First-principles data

When Nb1 S3 Se3 Sn2 (P3m1) (-3% biaxial strain in the (0001) plane) is calculated with PBE+D3(BJ), the total DOS at the Fermi energy is 0.267 states/eV per atom, the strain energy is 21.16 meV atom⁻¹ and the mean in-plane normal stress in the tension-positive convention is -5.142 GPa.
When Li2TiF6 (P42/mnm) (-3% biaxial strain in the (001) plane) is calculated with mBJ, the calculated smallest direct gap is 5.965 eV.
When H8 Li2 Ti1 Zn1 (P-1) (+3% uniaxial strain along [001]) is calculated with PBEsol, the cell parameter a is 5.322 Å, the b is 5.696 Å, the c-axis lattice parameter is 7.461 Å, the mass density is 2.234 g/cm^3, the average nearest-neighbor distance ⟨dNN⟩ is 1.752 Å and the min. H–1NN distance is 1.569 Å.
When ordered Zr0.5Hf0.5O2 (P-4m2) is calculated with PET-OMat-S (machine-learned potential) (remark: without LO-TO splitting), the highest-frequency Γ mode without LO–TO splitting is 640 cm^-1.
When Fe6PtNi (P4/mmm) (+0.75% uniaxial strain along [110]) is calculated with PBEsol, the cell parameter a is 3.935 Å, the c-axis lattice parameter is 6.105 Å, the mass density is 10.34 g/cm^3, the average nearest-neighbor distance ⟨dNN⟩ is 2.468 Å, the min. Ni–1NN distance is 2.444 Å and the maximum distance from Ni to its first-shell neighbors is 2.444 Å.
We ran PBEsol on Ti2V2CN (C2/m) and found that its mean atomic volume is 11 Å³ per atom.
We ran PBE on tetragonal tungsten disilicide (-2.25% uniaxial strain along [100], other dimensions held) and found that its average nearest-neighbor distance ⟨dNN⟩ is 2.608 Å, its min. Si–1NN distance is 2.608 Å and its maximum distance from Si to its first-shell neighbors is 2.629 Å.
When ordered GeS0.5Se0.5 (P2_1/m) is calculated with LDA (VWN), the harmonic mean of the directional hole effective masses is 0.464 m_e.
We ran PBEsol on sodium manganese dioxide (NaMnO2) (P-1) (-3.6% biaxial strain in the (001) plane) (remark: doubtful) and found that its strain energy is 22.87 meV atom⁻¹.
When Al1 Nb1 O8 Ta1 Y1 (P2) (on the lattice of YScTaNbO8) is calculated with PBEsol, the calculated band-gap energy is 3.3 eV.
When ZnTe (F-43m) is calculated with PBEsol, the calculated smallest direct gap is 1.265 eV. Experiment gives it a band gap of 2.2 eV (cubic, 298 K).
When Hg3 Se1 Te2 (P3m1) is calculated with PBE (remark: doubtful: the k-mesh, or the interpolation on it, may be too coarse), the Hill shear modulus is 12.39 GPa, the Young's modulus (Voigt–Reuss–Hill average) is 33.37 GPa, the elastic stiffness coefficient c11 is 56.22 GPa, the elastic stiffness coefficient c12 is 28.67 GPa, the Poisson's ratio νH in the Hill approximation is 0.347 and the longitudinal wave velocity of the polycrystalline aggregate is 2.660 km/s.
We ran r2SCAN on PdFe (Pm-3m) (remark: not the ground state) and found that its magnetic moment is 1.8 μB/atom. Measurements on Fe0.5Pd0.5 (alloy, Fm-3m) find a saturation moment per atom of 1.604 μB.
We ran PBE on C4 Hf1 Nb3 (P-43m) and found that its mass density is 7.209 g/cm^3, its average nearest-neighbor distance ⟨dNN⟩ is 2.103 Å, its cell parameter a is 4.882 Å and its ⟨dNN⟩ (Nb site, 4-fold coordination) is 2.092 Å.
We ran PBE on Hf2 O7 S1 Si2 (Cm) (remark: doubtful) and found that its harmonic mean of the directional hole effective masses is 1.595 m_e.
When ordered Ga1.5Al0.5NAs (P3m1) is calculated with PBE+D3(BJ), the E_f is -0.2 eV/atom.